C3Cr2Mo2 (space group C2/m, no. 12) by DFT-PBEsol → volume 10.3 Å³/atom
Hg3SbI3 (space group Pm) by DFT (r2SCAN) → volume 39.6 Å³/atom
MnO3Te (space group P21/c, no. 14) by DFT-PBEsol (remark: not the ground state) → volume 15.5 Å³/atom
GaNdO3 (space group Pm-3m, no. 221) by DFT (r2SCAN) → volume 11.3 Å³/atom; vs measured: GaNdO3 (Pnma): volume 11.44 Å³/atom (diffraction)
AsRb3S4 (space group I-43m, no. 217) by AM05 → volume 32.8 Å³/atom
GaSe2Y3 (space group C2/m, no. 12) by DFT (r2SCAN) → volume 24.8 Å³/atom
Cu8In3Sn (space group R3m) by DFT (r2SCAN) → volume 14.7 Å³/atom
Al5CoCu4 (space group C2/m, no. 12) by DFT-PBEsol → volume 13.3 Å³/atom
Sr4MgS5 (space group I4/mmm) by MACE-MPA-0 (machine-learned potential) → volume 26.2 Å³/atom
CSiW4 (space group P4/mcc, no. 124) by DFT-PBEsol → volume 13.1 Å³/atom
AgPS (space group Pnma, no. 62), at a pressure of 1 GPa by hybrid DFT (HSE06) → volume 20.6 Å³/atom
BaTiPb2O6 (space group P4mm) by MACE-MPA-0 (machine-learned potential) → volume 15.3 Å³/atom
Rh (space group Fm-3m, no. 225), uniaxial strain ε = +2.4% along [111] by hybrid DFT (HSE06) → volume 13.7 Å³/atom; vs measured: unstrained Rh (Fm-3m): volume 13.75 Å³/atom (diffraction)
AlCu2Ti (space group P63/mmc, no. 194) by EAM (force field) → volume 15.5 Å³/atom; vs measured: AlCu2Ti (Fm-3m): volume 13.66 Å³/atom (diffraction)
VCo3Se6 (space group R-3) by SevenNet-0 (machine-learned potential) → volume 17.8 Å³/atom
O3PbZr (space group R-3, no. 148), uniaxial strain ε = +1.5% along [0001] by DFT-PBEsol (remark: doubtful: it relaxed to a cell whose proportions differ from the given one's by over 8%) → volume 16.3 Å³/atom; vs measured: unstrained O3PbZr (Pbam): volume 14.25 Å³/atom (300 K, diffraction)